## Ta$_{4}$Au (I4/m), +2% (110) biaxial strain
EAM (force field) results
remark: without LO-TO splitting
maximum zone-center phonon frequency (no LO-TO splitting): 145 cm^-1

## Ba$_{2}$CuNiO$_{4}$ (C2/m), -2% (001) biaxial strain
r2SCAN results
remark: without LO-TO splitting
maximum zone-center phonon frequency (no LO-TO splitting): 585 cm^-1

## Ba$_{2}$SrCdS$_{4}$ (P2/m)
PBEsol results
remark: without LO-TO splitting
maximum zone-center phonon frequency (no LO-TO splitting): 257 cm^-1

## NiCu$_{2}$ (P$\bar{3}$m1), uniaxial strain ∥ [11$\bar{2}$0]: +2.25%
HSE06 results
remark: without LO-TO splitting
maximum zone-center phonon frequency (no LO-TO splitting): 248 cm^-1

## Ba$_{2}$InPO$_{6}$ (Fm$\bar{3}$m)
HSE06 results
remark: without LO-TO splitting
maximum zone-center phonon frequency (no LO-TO splitting): 770 cm^-1

## GaSb, -1% (001) biaxial strain
PET-OMat-S (machine-learned potential) results
remark: without LO-TO splitting
maximum zone-center phonon frequency (no LO-TO splitting): 216 cm^-1
observed: unstrained GaSb (zinc blende, F-43m): highest zone-centre phonon = 225.6 cm⁻¹ (Raman scattering)

## Ru$_{5}$Ni (P$\bar{6}$m2), at 20 GPa
PBEsol results
remark: without LO-TO splitting
maximum zone-center phonon frequency (no LO-TO splitting): 316 cm^-1

## zinc-blende CdO, at 6 GPa
PBEsol results
remark: without LO-TO splitting
maximum zone-center phonon frequency (no LO-TO splitting): 374 cm^-1
observed: CdO (rocksalt, Fm-3m) at ambient pressure: highest zone-centre phonon = 262 cm⁻¹ (infrared measurements)

## CaRu$_{2}$GeAs (I4mm), +1% biaxial strain in (100), no Poisson relaxation
r2SCAN results
remark: without LO-TO splitting
maximum zone-center phonon frequency (no LO-TO splitting): 278 cm^-1

## AuInPd$_{2}$ (Pmm2)
PET-OMAD-S (machine-learned potential) results
remark: without LO-TO splitting
maximum zone-center phonon frequency (no LO-TO splitting): 184 cm^-1

## RbCsPtF$_{6}$ (P312)
r2SCAN results
remark: without LO-TO splitting
maximum zone-center phonon frequency (no LO-TO splitting): 576 cm^-1

## Ni$_{5}$Al (Cmmm)
HSE06 results
remark: doubtful; without LO-TO splitting
maximum zone-center phonon frequency (no LO-TO splitting): 315 cm^-1